With PET-OMat-S (machine-learned potential), we obtain for monoclinic Zn2Ge2Se3Te3 [Cm] (remark: doubtful: it includes the strain energy of another functional's geometry) a formation energy of -0.1 eV/atom. With RPBE, we obtain for cubic PbCaFeBiO6 [F-43m] (lattice fixed to that of PbCaFeNbO6) a net magnetic moment of 0.3 μB/atom. In the lab, unstrained ZnSnO3 (R3c) shows a band gap of 3.4 eV. Calculations on LiNbO3-type zinc tin trioxide [R3c] (+2% [11-20] uniaxial strain, lateral dimensions fixed) with PBE0@PBE yield a calculated smallest direct gap of 3.615 eV. Experiment gives LiNbO3 (R3c) an optical gap of 3.72 eV (single crystal, nominally pure, congruent composition (Li-deficient), optical transmission edge). Calculations on ilmenite-type lithium metaniobate [R-3] with revPBE yield a calculated band gap of 3.9 eV. Calculations on monoclinic CdAlS2Cl [P2/m] (lattice fixed to that of CdScS2Cl) with PBE (remark: doubtful) yield a hole mass (harmonic mean over directions) of 1.165 m_e. With LDA, we obtain for trigonal palladium rhenium selenide (PdReSe4) [P3m1] (under an applied pressure of 0.5 GPa) a net magnetic moment of 0.2 μB/atom. With PET-OMat-S (machine-learned potential), we obtain for NiPt3GeSi3 [Pm] (-1.2% biaxial strain in the (010) plane) an energy relative to the unstrained cell of 2.411 meV/atom and a mean in-plane stress, positive in tension of -2.188 GPa. With LDA, we obtain for stannite copper cadmium germanium selenide (-2.4% equibiaxial strain in (001)) an energy relative to the unstrained cell of 6.476 meV/atom and a mean in-plane stress, positive in tension of -1.988 GPa. As measured, unstrained AgI (sphalerite, F-43m) has a refractive index of 2.22 (at 589 nm). As measured, unstrained AgI (zincblende, F-43m) has an electronic permittivity of 4.9. With PBE, we obtain for AgI [F-43m] (+3% biaxial strain in the (001) plane) (remark: doubtful) a mean electronic relative permittivity of 5.097 and a long-wavelength refractive index (mean over directions) of 2.258. With rev-vdW-DF2, we obtain for trigonal WSSe [P-3m1] a formation energy of -0.7 eV/atom. With LDA, we obtain for orthorhombic GeSiO4 [Cmmm] (remark: without LO-TO splitting) a highest zone-center phonon frequency of 893 cm-1. When unstrained GeO2 (rutile, P42/mnm) is measured, the optical gap is 5.35 eV (direct-allowed transition). Calculations on ideal β-cristobalite germanium oxide (-1% equibiaxial strain in (110)) with HSE06@PBE yield a calculated band gap of 4.5 eV. Calculations on hexagonal Ge3Sn [P-6m2] with LDA (remark: doubtful) yield a mean Fermi velocity of 11.29 10⁵ m/s. Calculations on a sheet of Ge2SSe with PBE yield a hole mass (harmonic mean over directions) of 0.315 m_e. Calculations on orthorhombic gallium aluminum arsenide (GaAl5As6) [Pmm2] (+3% equibiaxial strain in (001)) with PBE yield a longest distance from As to its first shell of neighbours of 2.521 Å and a strain normal to the (001) plane of -2.878 %. Calculations on L10 PtNi [P4/mmm] with WC yield a density of states within about 0.2 eV of the Fermi level of 1.973 states/eV per atom. Measurements on unstrained Ba2AgSi3 (Fddd) find a volume of 26.30 Å³/atom (diffraction). Calculations on orthorhombic barium silver silicide (Ba2AgSi3) [Fddd] (-2.4% [001] uniaxial strain) with PET-OMat-S+D3(BJ) (machine-learned potential) yield a volume of 26 Å³/atom. Calculations on cubic Na-In-Ga compound Na2InGa [F-43m] with PBEsol yield a density of states within about 0.2 eV of the Fermi level of 0.216 states/eV per atom, a mean Fermi velocity of 7.621 10⁵ m/s, a shear modulus (Hill average) of 13.61 GPa, a Young's modulus (Hill average) of 35.07 GPa, an elastic constant C11 of 39.28 GPa and an elastic constant C12 of 21.81 GPa. Calculations on rhombohedral magnesium aluminum zirconium oxide (MgAl2ZrO6) [R32] with B3LYP yield a calculated band gap of 5.7 eV. Calculations on monoclinic Zr3Si3N8 [C2] (under an applied pressure of 12 GPa) with mBJ yield a calculated band gap of 2.2 eV. With PBE, we obtain for NaCuGaS3 [Imm2] a density of states within about 0.2 eV of the Fermi level of 0.439 states/eV per atom. With PET-OMat-S (machine-learned potential), we obtain for tetragonal PbSnSSe [P4/mmm] (+2% [110] uniaxial strain, lateral dimensions fixed) a lowest optical phonon at the zone centre (negative if imaginary) of -115.6 cm⁻¹. Calculations on TiSSe [P3m1] with LDA (remark: doubtful: it includes the strain energy of another functional's geometry) yield a formation energy of -1.3 eV/atom. Calculations on cubic lithium mercury phosphide (LiHgP) [F-43m] (+2% equibiaxial strain in (111)) with PBE yield a volume of 20 Å³/atom.